Ga$_{3}$InO$_{6}$ [R3, no. 146] by LDA → volume 10 Å³ per atom
La$_{2}$O$_{2}$Se [P$\bar{3}$m1, no. 164], under biaxial strain of +1% in the (10$\bar{1}$0) plane by PBEsol → volume 20 Å³ per atom; vs experimental value: unstrained La2O2Se (P-3m1): volume = 20.44 Å³/atom (diffraction)
Hf$_{4}$PtSi$_{3}$ [Pm, no. 6] by PBE → volume 18 Å³ per atom
CoNi3Ge2Si2 [Pm] by PBEsol → volume 12 Å³ per atom
CsCl-type AlRu by PBE → volume 14 Å³ per atom; vs experimental value: volume = 13.39 Å³/atom (diffraction)
ClN$_{2}$ScV$_{2}$ [P$\bar{6}$m2, no. 187] by SCAN → volume 12 Å³ per atom
Ba$_{2}$O$_{6}$TiZr [P4mm, no. 99] by PBE → volume 14 Å³ per atom
AsI$_{3}$ [P6$_{3}$, no. 173] by LDA → volume 35 Å³ per atom; vs experimental value: AsI3 (R-3): volume = 40.19 Å³/atom (diffraction)
GaAlBi2 [P3m1], -1.5% uniaxial strain along [0001] by PBEsol → volume 32 Å³ per atom
In2GaAlO6 [P-6m2], -1.5% biaxial strain in the (11-20) plane by PBE → volume 11 Å³ per atom
W2ZrS6 [P3m1], -1.5% biaxial strain in the (0001) plane by GFN1-xTB (tight binding) → volume 18 Å³ per atom
F$_{4}$FeMg [Cmmm, no. 65] by PBE+U → volume 12 Å³ per atom
cubic perovskite BaO$_{3}$Ti by AM05 → volume 13 Å³ per atom; vs experimental value: volume = 12.86 Å³/atom (diffraction)
alpha-CoO$_{4}$S, under biaxial strain of +2.4% in the (100) plane by r²SCAN → volume 11 Å³ per atom; vs experimental value: unstrained CoO4S (Pnma): volume = 11.45 Å³/atom (diffraction)
MoO$_{6}$Re [P4/mmm, no. 123], under biaxial strain of -2% in the (001) plane by PBEsol → volume 13 Å³ per atom
RbBiO3 [Pm-3m] by BLYP → volume 18 Å³ per atom
HfPt$_{3}$SSe$_{7}$ [Pm, no. 6] by PBE+D3(BJ) → volume 21 Å³ per atom
HfNTa [P4/nmm, no. 129] by r²SCAN → volume 14 Å³ per atom
O$_{4}$SiSn [Imm2, no. 44], P = 7.5 GPa by rigid-ion Morse (force field) → volume 18 Å³ per atom
AlAs$_{4}$Ga$_{2}$In [Cm, no. 8] by LDA → volume 24 Å³ per atom
HfMo$_{2}$TaZr$_{2}$ [Imm2, no. 44], under biaxial strain of +1.5% in the (001) plane by PBEsol → volume 19 Å³ per atom
InGa2As2Bi [P3m1] by LDA → volume 27 Å³ per atom
BiCs$_{2}$S$_{6}$Ta [Fm$\bar{3}$m, no. 225] by RPBE → volume 30 Å³ per atom
C$_{8}$Rb [Fddd, no. 70], P = 4 GPa by r²SCAN → volume 12 Å³ per atom